Formula, Symmetry, System, Functional, Volume [Å^3/atom], expt.
CuPt-ordered Ga₂PAs, -, -, MACE-MPA-0 (machine-learned potential), 22.2, -
SnGe₂Se₃, C2/m, external pressure of 1.5 GPa, DFT-PBE, 23.8, -
rhodium boride Rh₅B₄, P6₃/mmc, -, DFT-PBEsol, 10.6, volume 10.72 Å³/atom (diffraction)
MnCr2O4, Fd-3m, -, PET-OMat-S (machine-learned potential), 11.4, volume 10.72 Å³/atom (diffraction)
silver iron fluoride AgFeF₃, Pnma, -, PBE+U, 13.6, -
BaSrHfSnO6, Pmmm, +0.8% uniaxial strain along [010], DFT-PBE, 14.4, -
yttrium scandium gallium nitride YScGaN₃, Cm, (001) in-plane biaxial strain of +1.5%, DFT-PBEsol, 12.1, -
tin silicide Sn₃Si₅, Amm2, -, DFT-PBEsol, 24.9, -
Ba₂Mn₂Sb₃Bi, I4mm, (001) in-plane biaxial strain of -3%, DFT-PBE, 30.2, -
TaNbAsP, Cm, -0.75% biaxial strain in the (010) plane, DFT-PBE, 16.7, -
sodium barium manganese fluoride NaBaMnF₆, Cc, -, PBE+U, 17.0, -
palladium nickel silicide PdNi₃Si₄, Pm, (001) in-plane biaxial strain of +1%, PET-OMat-S (machine-learned potential), 13.0, -
Ga₃AsSb₂, I4̄m2, -2.4% [001] uniaxial strain, DFT-PBEsol, 26.3, -
lithium iron zinc arsenide LiFe₂ZnAs₂, P4mm, +1% [001] uniaxial strain, DFT-PBE, 14.4, -
intermetallic La₂Pd₂ZnSn, Pc, (100) in-plane biaxial strain of -2.4%, PET-OMAD-S (machine-learned potential), 22.6, -
monoclinic ZrO2, P21/c, -2.25% biaxial strain in the (010) plane, DFT (LDA), 10.9, unstrained ZrO2 (P21/c): volume 11.72 Å³/atom (diffraction)
CsCl-type TiFe, -, -, PET-OMat-S (machine-learned potential), 12.9, volume 13.18 Å³/atom (diffraction)
B2 ZnAg, -, -, DFT-PBEsol, 15.2, volume 15.72 Å³/atom (diffraction)
V₂Ti₂Si₃Ge, Pm, +2% [010] uniaxial strain, DFT-PBE, 14.5, -
Ba2TiSnO6, P4/mmm, +0.75% biaxial strain in the (001) plane, DFT-PBE, 14.0, -
calcium monosilicide (CaSi), F4̄3m, -, DFT-PBE, 39.4, CaSi (Cmcm): volume 24.22 Å³/atom (diffraction)
potassium tantalum vanadium oxide K₂TaVO₆, P4/mmm, -, DFT-PBEsol, 11.9, -
SnSeTe, P3m1, -, rev-vdW-DF2, 27.9, -
intermetallic Hf₂Zr, P3̄m1, external pressure of 1 GPa, PET-OMAD-S (machine-learned potential), 21.7, -